Calculated properties

| formula | space group | system | functional | remark | result | lab value |
|---|---|---|---|---|---|---|
| trigonal MgHgO2 | P3m1 | - | HSEsol | - | theoretical lowest direct band-gap energy E_dir 0.862 eV | - |
| monoclinic CdHg5S6 | Pm | - | PET-OMat-S (machine-learned potential) | - | enthalpy of formation -0.21 eV per atom | - |
| cubic hafnium dodecaboride | Fm-3m | - | PET-OMat-S (machine-learned potential) | - | enthalpy of formation -0.19 eV per atom | - |
| orthorhombic Cu2CoAg | Pmmm | - | PBEsol | - | density of states N(E) averaged over approximately E_F ± 0.2 eV 0.952 states/eV per atom; spin polarization P close to the Fermi level -67.93 %; largest single-site spin moment (m_max) 1.594 μ_B | - |
| trigonal Ga2ScB3P6 | P3m1 | - | rev-vdW-DF2 | - | enthalpy of formation -0.04 eV per atom | - |
| tetragonal ScGaP2O8 | P-4 | +2% isotropic strain within the (001) plane | HSEsol | - | theoretical lowest direct band-gap energy E_dir 6.783 eV | - |
| AlAs | P63mc | on the lattice of AlP | r²SCAN+D3(BJ) | without LO-TO splitting | highest Γ-point phonon frequency 420 cm-1 | unstrained AlAs (zinc blende, F-43m): highest zone-centre phonon 363 cm⁻¹ (Raman) |
| monoclinic Ga4B3P7 | Cm | uniaxially strained by +3% along [001] | PBE | - | theoretical lowest direct band-gap energy E_dir 0.678 eV | - |
| trigonal Mo2SSe2Te | P3m1 | at a pressure of 8 GPa | GW (G₀W₀@PBE) | - | theoretical lowest direct band-gap energy E_dir 1.364 eV | - |
| tetragonal SnSi2 | I-4m2 | +1.6% isotropic strain within the (110) plane | HSE06 | - | theoretical bandgap energy 0.84 eV | - |
| tetragonal RuNiIrAl2 | I4mm | - | PBE | - | D_calc 9.973 g/cc; average distance from each atom to its closest neighbor 2.484 Å; a-axis lattice constant 3.019 Å; lattice parameter c 14.83 Å; average distance from the Ir site to its 14 nearest neighbors 2.822 Å | - |
| tetragonal VMn2Al | P42/mmc | - | r2SCAN | doubtful | net magnetic moment μ 0.78 μ_B/atom | VMn2Al (L21, Fm-3m): saturation moment per atom 0.485 μB (5 K) |
| W2CoNi | Fm-3m | at 6 GPa | SCAN | doubtful | theoretical bandgap energy 0.00 eV | - |
| monoclinic Pb5Sn5S6Te4 | Cm | - | PET-OMAD-S (machine-learned potential) | - | volume 27.9 Å³/atom | - |
| monoclinic AgPd6AuSn4 | C2/m | -1% isotropic strain within the (001) plane | PET-OMAD-S (machine-learned potential) | - | volume 16.8 Å³/atom | - |
| tetragonal chalcocite (cuprous sulfide) | - | - | r2SCAN | - | a-axis lattice constant 4.060 Å; lattice parameter c 10.60 Å; D_calc 6.053 g/cc; average distance from each atom to its closest neighbor 2.273 Å | a = 3.996, c = 11.287 Å (diffraction), density 5.93 g/cm³ (tetragonal, quenched high-pressure form, specific gravity) |